Computed values

compound & symmetry & system & experiment & method & computed energy band gap [eV] \\
\hline
AuBiS2 & R-3m & -0.75% biaxial strain in the (0001) plane & - & HSE06 & 1.33 \\
Hf2ZrS6 & Cm & +2% uniaxial strain along [100] & - & r2SCAN0 & 2.67 \\
TiAuZnSi & Pmmm & - & - & HSE06 & 0.00 \\
BaCaH$_2$N$_2$ & No. 109 & - & - & PBE0 & 3.33 \\
Cu$_3$NbS$_3$Se & No. 160 & - & - & revPBE0 & 3.21 \\
La$_2$AuCuGe$_2$ & No. 187 & - & - & HISS+SOC & 0.00 \\
Li2O & Pnma & +1% uniaxial strain along [010], other dimensions held & unstrained Li2O (Fm-3m): optical gap = 6.6 eV (optical absorption) & HSE06 & 7.38 \\
ScAgCuSi & No. 216 & fixed ScAgCuAl cell & - & LDA & 0.00 \\